DFT results

Formula & Symmetry & Case & Theory & Remark & Result & lab value \\
\hline
ordered Ga$_{0.5}$Al$_{0.5}$P$_{0.5}$As$_{0.5}$ & Pmm2 & -0.8% strain applied along the [010] axis & PBEsol & - & calculated band gap 1.06 eV & - \\
Hf2Zr3Se10 & C2/m & +1.5% uniaxial strain along [010] & PBE & - & volume 22.4 Å³/atom & - \\
RhSi & P2$_1$/c & -3.6% strain applied along the [001] axis & PBE & - & a 4.646 Å; b 4.663 Å; c 5.434 Å; ρ$_{calc}$ 8.180 g/cm^3; ⟨d$_{NN}$⟩ 2.411 Å; minimum first-shell coordination distance d$_{min}$ of Si 2.411 Å & RhSi (P21/c): a = 4.589, b = 4.573, c = 5.524 Å (powder, on the paper's own axes); unstrained RhSi (cubic, P213): density 8.513 g/cm³ \\
PbCaTi$_2$O$_6$ & R3m & - & PBEsol & - & formation energy from the elements -2.80 eV per atom & - \\
HfGeSi2N4O2 & P1 & - & PBE & - & hole conductivity effective mass (directional harmonic mean) 2.706 mₑ & - \\
YGa$_3$ & Pm$\bar{3}$m & - & PET-OMat-S (machine-learned potential) & - & volume 19.8 Å³/atom & - \\
α-GeTe & R3m & -2% biaxial strain in the (0001) plane & PBEsol & - & strain energy per atom 7.255 meV atom⁻¹; half-trace of the in-plane stress tensor (compression negative) -2.183 GPa & - \\
VSnS$_4$ & P3m1 & (0001)-plane biaxial strain: +1% & PBE+D3(BJ) & - & volume 20.1 Å³/atom & - \\
Mg$_2$Mn$_2$Nb$_2$O$_9$ & P$\bar{3}$c1 & - & r2SCAN & - & magnetic moment per atom 0.00 Bohr magnetons per atom & - \\
ordered BiIn$_{0.5}$Ga$_{0.5}$O$_3$ & P$\bar{6}$m2 & under 1.5 GPa & PET-OMat-S (machine-learned potential) & - & volume 14.7 Å³/atom & - \\
In$_5$AlSb$_4$As$_2$ & Cm & - & PBEsol & doubtful & Debye temperature (elastic) 202.8 K & - \\
Fe$_5$NiO$_8$ & R$\bar{3}$m & (10$\bar{1}$0)-plane biaxial strain: +1.5% & PBE & not the ground state; doubtful: the run may have ended in a false, metastable or unconverged electronic or spin state & density of states N(E) averaged over approximately E$_F$ ± 0.4 eV 0.719 states/eV per atom; spin polarization near E$_F$ -93.30 %; maximum local spin moment 3.500 μB; strain energy per atom 6.104 meV atom⁻¹; half-trace of the in-plane stress tensor (compression negative) 3.565 GPa & - \\
L12 Pt3Ga & Pm-3m & +4.5% uniaxial strain along [001], other dimensions held & revTPSS & doubtful & strain energy per atom 30.65 meV atom⁻¹ & - \\
V$_2$PtNiSi$_2$ & R3m & - & PET-OMat-S (machine-learned potential) & - & lowest zone-centre optic mode frequency (negative when imaginary) 98.87 cm^-1 & - \\
ordered HgS$_{0.4}$Se$_{0.4}$Te$_{0.2}$ & R3m & - & PET-OMat-S+D3(BJ) (machine-learned potential) & - & formation energy from the elements -0.14 eV per atom & - \\
PdAg4Cd2Au & R-3m & - & PBE & - & formation energy from the elements -0.09 eV per atom & - \\
Sm$_4$V$_4$Pd$_8$C & P4/mmm & - & PBE & - & a 4.156 Å; c 17.84 Å & - \\
RhPt & P4/mmm & +0.8% biaxial strain in the (110) plane & PBEsol & - & volume 14.3 Å³/atom & - \\
Ge2C & Imma & - & LDA & - & calculated band gap 0.00 eV & - \\
TaNbCN & Cm & Cm atomic arrangement with 75% mixed pairs & PBE & - & density of states N(E) averaged over approximately E$_F$ ± 0.4 eV 0.503 states/eV per atom & - \\
Tl$_2$VCS & P$\bar{6}$m2 & - & r2SCAN & - & magnetic moment per atom 0.20 Bohr magnetons per atom & - \\
β-tridymite SiO2 & P63/mmc & +1.6% uniaxial strain along [0001], other dimensions held & Vashishta (force field) & without LO-TO splitting & highest Γ-point phonon frequency 547 cm^-1 & unstrained SiO2 (rutile (stishovite), P42/mnm): highest zone-centre phonon 967 cm⁻¹ (Raman scattering) \\
BaFeCO$_2$ & P4/mmm & - & vdW-DF-C09 & - & formation energy from the elements -1.07 eV per atom & - \\
TaTi$_2$Al$_6$ & C222 & under 10 GPa & LAK & doubtful: the average over energy may be far from the value at the Fermi level itself, and can even change the other way & density of states N(E) averaged over approximately E$_F$ ± 0.2 eV 0.939 states/eV per atom & - \\
MgZn$_2$O$_3$ & Cm & Cm atomic arrangement with 39% mixed pairs & MACE-MPA-0 (machine-learned potential) & - & volume 12.3 Å³/atom & - \\
Ga$_2$AlAs$_3$ & Imm2 & (001)-plane biaxial strain: +2% & HSE06@PBE & - & calculated band gap 1.39 eV & - \\
Au$_2$SnS$_3$ & Imm2 & - & PBEsol & - & formation energy from the elements -0.08 eV per atom & - \\
InBNAs & P-6m2 & - & PET-OMat-S+D3(BJ) (machine-learned potential) & - & lowest zone-centre optic mode frequency (negative when imaginary) -100.3 cm^-1 & - \\
HfTaSi$_2$ & Pmmm & - & PET-MAD-S 1.6 (machine-learned potential) & - & volume 16.5 Å³/atom & - \\
2H-ScCuO$_2$ & P6$_3$/mmc & (10$\bar{1}$0) in-plane biaxial strain of +2.4%, no out-of-plane cell relaxation & B3LYP & - & calculated E$_g$^dir 4.132 eV & unstrained ScCuO2 (3-layer polytype, R-3m): optical gap 3.88 eV (powder, UV-vis absorption spectra) \\
PtNiGe$_2$ & Pmc2$_1$ & (001)-plane biaxial strain: +1.2% & PBE & - & maximum first-shell bond length around germanium 2.980 Å; strain along the (001) plane normal -1.144 % & - \\
FePt$_2$Ni & P4/mmm & - & PBE & - & density of states N(E) averaged over approximately E$_F$ ± 0.2 eV 0.804 states/eV per atom; mean carrier speed at the Fermi energy 3.355 10⁵ m/s; spin polarization near E$_F$ -53.22 %; maximum local spin moment 3.258 μB & - \\